C6H18Cr2N12 in R-3, #148, pressure: 4 GPa by TASK -> maximum spin magnetic moment on a single atom 3.165 μ_B
CsAsS3 in Immm, #71 by DFT (PBEsol) -> electron effective mass m* 0.99 m₀
Ga2S2Te in I41md, #109, uniaxial strain ∥ [100]: +1%, transverse dimensions constant by DFT (r2SCAN) (remark: doubtful) -> electron effective mass m* 0.44 m₀
RbCdInCl6 in P312 by optPBE-vdW -> Hill-averaged shear modulus GH 6.75 GPa, Young's modulus E in the Hill approximation 18.02 GPa, elastic stiffness c11 38.80 GPa, elastic stiffness c12 21.70 GPa, elastic stiffness c13 13.68 GPa
CaY2Pt3 in P4/mmm, #123 by DFT (r2SCAN) -> atomic volume 21.2 Å3/atom
GaN in P63/mmc by GW (G₀W₀@PBE) -> theoretical lowest direct bandgap 2.862 eV [measured: GaN (wurtzite, P63mc): band gap 3.5 eV]
Y5ScPt3Pd3 in Imm2 by MACE-MPA-0 (machine-learned potential) -> atomic volume 21.0 Å3/atom
Sr2CaCoS6 in P21/c, #14 by PBEsol+DMFT -> theoretical E_gap 0.00 eV
3C-SiC in F-43m by MACE-MPA-0 (machine-learned potential) -> formation energy from the elements -0.28 eV atom⁻¹ [measured: formation enthalpy -65.3 kJ/mol (β, cubic, 298 K)]
ordered Ba0.5Ca0.5NbO3 in P4/mmm, #123 by DFT (r2SCAN) -> atomic volume 13.3 Å3/atom
LaY3Ag4O4 in I4mm by MACE-MPA-0 (machine-learned potential) -> atomic volume 19.4 Å3/atom
NiSi (nickel monosilicide) in Pmmn, #59 by r2SCAN+rVV10 -> atomic volume 11.2 Å3/atom [measured: NiSi (Pnma): volume 12.10 Å³/atom (diffraction)]